Computed values

Task: estimate the GGA-PBE result for HgZnS2 in R3m (-1.6% biaxial strain in the (11-20) plane).
Answer: average volume per atom 23 Å^3/atom

Q: What does r²SCAN give for LaAlGe in I4_1md?
A: The enthalpy of formation is -0.8 eV per atom.

Q: What does PBE+D4 give for ordered Mg0.25Zn0.75O in P3m1 (ε_[0001] = -1%, uniaxial)?
A: The theoretical energy gap is 1.2 eV.
Experimentally, Mg0.25Zn0.75O (alloy, P63mc) has a band gap of 3.83 eV (film, optical absorption).

Task: estimate the SevenNet-l3i5 (machine-learned potential) result for MgZnSi2O6 in R3.
Answer: softest optical mode frequency at q = 0 (negative if unstable) 152.5 cm⁻¹

Q: What does GGA-PBE give for Cd2SSe in P-4m2 (+2% uniaxial strain along [100], other dimensions held)?
A: The strain-induced change in total energy is 2.086 meV/atom and the axial stress under uniaxial loading (tensile positive) is 1.466 GPa.

Q: What does LDA give for SrCaTi2O6 in P4/mmm?
A: The average volume per atom is 11 Å^3/atom.

Q: What does rev-vdW-DF2 give for Ir3Co7 in P3m1 (P = 10 GPa)?
A: The magnetization M is 1.1 μ_B/atom.

Task: estimate the PBE0@PBE result for vacancy-ordered double perovskite Cs2ZrI6 (-0.8% (001) biaxial strain).
Answer: theoretical smallest direct gap 3.615 eV

Task: estimate the MACE-MPA-0 (machine-learned potential) result for ScBiO2Se in I4mm.
Answer: single-crystal elastic constant C11 147.4 GPa, single-crystal elastic constant C12 50.87 GPa, single-crystal elastic constant C13 28.37 GPa, single-crystal elastic constant C33 113.6 GPa and single-crystal elastic constant C44 -28.45 GPa

Task: estimate the GGA-PBEsol result for TlPI4 in Cmmm.
Answer: mass density 5.335 g/cc, nearest-neighbor distance averaged over all atoms 2.853 Å, unit-cell parameter a 10.61 Å, lattice constant b 10.63 Å, cell parameter along the c axis 4.102 Å and mean P-site bond distance (CN = 6) 2.779 Å

Task: estimate the GGA-PBE result for SrCaFe2O4 in I4/mmm.
Answer: magnetization M 0.8 μ_B/atom

Task: estimate the GGA-PBE result for AgCrS2 in R3m.
Answer: softest optical mode frequency at q = 0 (negative if unstable) 28.37 cm⁻¹

Task: estimate the GGA-PBE result for B2S2Te in I4_1md.
Answer: unit-cell parameter a 6.252 Å, cell parameter along the c axis 8.735 Å, mass density 4.151 g/cc, nearest-neighbor distance averaged over all atoms 2.008 Å, minimum first-shell distance around Te 2.259 Å and maximum first-shell bond length around tellurium 2.259 Å

Q: What does rev-vdW-DF2 give for Pb2OF2 in C2/m?
A: The me* is 0.51 mₑ.

Q: What does GGA-PBEsol give for TiSnO4 in Pnc2 (-2.4% uniaxial strain along [010], other dimensions held)?
A: The harmonic mean of the directional hole effective masses is 1.554 mₑ, the strain-induced change in total energy is 5.553 meV/atom and the axial stress under uniaxial loading (tensile positive) is -6.627 GPa.

Q: What does PET-MAD-S 1.6 (machine-learned potential) give for Ga5AlN4As2 in P3m1 (remark: without LO-TO splitting)?
A: The maximum zone-center phonon frequency (no LO-TO splitting) is 742 cm⁻¹.

Q: What does LDA give for SnGe3S4 in Pm?
A: The theoretical energy gap is 0.9 eV.
When Ge0.75Sn0.25S (Pnma) is measured, the band gap is 1.4 eV (nanostructure, diffuse reflectance).

Task: estimate the GGA-PBE result for AgCuNiSn in F-43m (biaxially strained by +1.5% in the (001) plane, cell otherwise fixed).
Answer: nearest-neighbor distance averaged over all atoms 2.742 Å, minimum first-shell distance around Ni 2.742 Å and maximum first-shell bond length around nickel 2.742 Å

Q: What does PW91 give for CdMn2ZnTe4 in R3m (ε_[11-20] = +0.8%, uniaxial) (remark: doubtful)?
A: The me* is 0.82 mₑ.

Q: What does PET-OMAD-S (machine-learned potential) give for HfZrN2 in P-6m2?
A: The average volume per atom is 12 Å^3/atom.

Q: What does GLLB-SC give for Hf3ZrO8 in P-4m2?
A: The theoretical smallest direct gap is 7.557 eV.

Task: estimate the PET-OMat-S (machine-learned potential) result for La3ScAg4 in Im-3m.
Answer: average volume per atom 26 Å^3/atom

Task: estimate the GGA-PBE result for Fe2AsO5 in Imma (remark: doubtful).
Answer: DOS within ~0.4 eV of EF 0.261 states/eV per atom

Q: What does GGA-PBEsol give for NaCuSe in P4/nmm (remark: without LO-TO splitting)?
A: The maximum zone-center phonon frequency (no LO-TO splitting) is 188 cm⁻¹.